Calculated properties

Sb4Se3S3 (space group Pmn21)
functional: r2SCAN+D3(BJ)
computed smallest direct gap: 1.113 eV
measured: Sb4Se3S3 (alloy, Pnma): band gap = 1.33 eV (nanostructure, optical absorption)